HfSiO4 (hafnium silicate) in F-43m, No. 216 by DFT (r2SCAN) (remark: without LO-TO splitting) → highest optical phonon frequency at Γ 1085 cm-1; vs experiment: HfSiO4 (I41/amd): highest zone-centre phonon 1018 cm⁻¹ (Raman spectroscopy)
C6H12N4O8Sn in P-1, No. 2 by rVV10 (remark: without LO-TO splitting) → highest optical phonon frequency at Γ 3247 cm-1
Au5NiBi in P4/mmm by PET-OMat-S (machine-learned potential) (remark: without LO-TO splitting) → highest optical phonon frequency at Γ 146 cm-1
Cs2U2O7 (cesium diuranate) in C2/m, No. 12 by DFT (r2SCAN) (remark: without LO-TO splitting) → highest optical phonon frequency at Γ 772 cm-1